First-principles data

At the r2SCAN meta-GGA level, NdScGe (I4/mmm) shows a total magnetic moment per atom of 1.36 Bohr magnetons per atom.
At the PBEsol+DMFT level, MnAu6Ag2 (C2/m) shows a maximum PM-phase persistent d-shell moment of 3.930 μB and a maximum instantaneous local moment of a d shell of 4.007 μB.
At the SevenNet-l3i5 (machine-learned potential) level, V_Mg^0 (site 1 of 3) in MgZnO2 (Cm) (36-atom cell, from the pure elements) shows a formation energy of 7.88 eV.
According to rVV10, I_Te (site 3 of 4) in TiMo3Te8 (Pmm2) (1 in 16) has a density of states within about 0.4 eV of the Fermi energy of 0.411 states/eV per atom.
At the HLE16 level, Cs2Rb2Ag2PAs (Pm) shows an effective mass of electrons of 0.40 m_0.
According to HSE06 hybrid DFT, H_i^0 in Ta2AlC (R3m) (28-atom cell, from the pure elements) (remark: doubtful: it includes the strain energy of another functional's geometry) has a formation energy of 0.18 eV.
At the r2SCAN meta-GGA level, a (100)-oriented surface of Ti4CrGa3 (I4/mmm) (10.7 Å film) shows a density of states within about 0.2 eV of the Fermi energy of 0.751 states/eV per atom.
According to PET-MAD-S 1.6 (machine-learned potential), C_i^0 in ScRh4Ga3 (Pmmm) (32-atom cell, from the pure elements) has a formation energy of 3.10 eV.
At the PBEsol+D3(BJ) level, Be6CdHgS8 (F-43m) shows a hole effective mass (harmonic mean over directions) of 0.523 m_0.
According to r2SCAN+D3(BJ), a sheet of NbS2F2 (P-1) (1 layer) has a theoretical minimum vertical band gap of 1.962 eV.
According to DFT-LDA, MnTa2S6 (C2/m) has a total magnetic moment per atom of 0.13 Bohr magnetons per atom.
In experiments on bulk Rb2ZrCl4Br2 (alloy, Fm-3m), the optical gap is 3.78 eV (optical band gap). According to HSE06 hybrid DFT, a (101)-oriented surface of Rb2ZrCl4Br2 (I4/m) (6.0 Å film) has a theoretical minimum vertical band gap of 4.685 eV.
According to r2SCAN meta-GGA, FePt2Ni6 (C2/m) has a minimum interatomic distance of 2.437 Å.
At the r2SCAN meta-GGA level, P_i^0 in In2Ga3P5 (C2) (30-atom cell) shows a total magnetic moment per cell of 1 μB and a largest on-site spin moment of 0.220 μB.
At the MS2 level, Ga3Al2B3P8 (P222) shows a V/N of 16.7 A^3/atom.
According to MACE-MPA-0 (machine-learned potential), Ba8La (I4/mmm) has an elastic tensor component C44 of 8.17 GPa, a Voigt-Reuss-Hill Poisson ratio ν_VRH of 0.282, a speed of sound (longitudinal, polycrystalline) of 2.278 km/s, a transverse sound velocity vt of the polycrystalline aggregate of 1.256 km/s and a θD^el of 107.2 K.
At the HSE06 hybrid DFT level, Zr3Pt2AuAl3 (P-62m) shows a theoretical bandgap energy of 0.00 eV.
At the DFT (PBEsol) level, As substituting for Si (6-fold site) in TaMoSi (P-62m) (1 in 9) shows a density of states within about 0.4 eV of the Fermi energy of 0.334 states/eV per atom.
In experiments on Li2MgBr4 (Cmmm), a = 7.779, b = 11.043, c = 3.865 Å (318 K, neutron powder diffraction, on the paper's own axes). According to HSE06 hybrid DFT, Li2MgBr4 (Cmmm) has an a of 7.825 Å, a lattice constant b of 11.05 Å and a c lattice constant of 3.863 Å.
According to HSE06 hybrid DFT, the (110) surface of Ti2Ga3 (P4/m) (13.2 Å film) has a theoretical bandgap energy of 0.00 eV.
At the PET-OMAD-S (machine-learned potential) level, In_Ge in CdGePAs (C2) (1 in 10) shows a substitution energy E_sub of 0.14 eV.
At the TASK level, a neutral H interstitial in In5GaP4As2 (P3m1) (36-atom cell) shows a theoretical largest Eg near the Fermi energy of 0.815 eV and a theoretical electronic gap between occupied and empty levels of 0.000 eV.
At the r2SCAN meta-GGA level, Mg6ZnGa (Amm2) shows a density of states within about 0.4 eV of the Fermi energy of 0.350 states/eV per atom.
According to WC, a (100)-oriented surface of Sr2Pt4Si3 (I-4m2) (6.2 Å film) (remark: doubtful: it includes the strain energy of another functional's geometry) has a γ_surf of 1.33 J/m2.
At the HSEsol level, TiMnCoSn (F-43m) shows a theoretical bandgap energy of 0.93 eV.
At the HSE06 hybrid DFT level, PbGe4SeSTe3 (Cm) (remark: doubtful: it includes the strain energy of another functional's geometry) shows a mixing energy relative to PbGe4S2Te3 and PbGe4Se2Te3 in the Cm structure of 1.422 meV per atom.
According to DFT (PBEsol), In_Nb in monoclinic CeNbO4 (1 in 4) has an a of 7.133 Å, a lattice constant b of 11.14 Å, a c lattice constant of 5.168 Å, a mean dopant-site bond length (CN = 4) of 2.094 Å and a change in cell volume per atom of -0.200 %.
At the PBEsol+SOC level, a film, in (10-11) orientation, of AlB2 (about 10 Å thick) shows an electron work function of 4.36 eV.
At the r2SCAN meta-GGA level, La3Cu2Al3 (P21/m) shows an a of 4.666 Å, a lattice constant b of 15.19 Å and a c lattice constant of 5.690 Å.
At the DFT (PBEsol) level, a (010)-oriented surface of CuCd2GaS4 (Cm) (9.7 Å film) shows a CBM depth below vacuum of 4.20 eV.
According to vdW-DF2, Sr_La in La2CuO4 (Cmce) (1 in 8) has a density of states within about 0.4 eV of the Fermi energy of 0.171 states/eV per atom.
According to HSE06 hybrid DFT, the (001) surface of LaZrCu (Cmcm) (4.9 Å film) has an electron work function of 3.08 eV.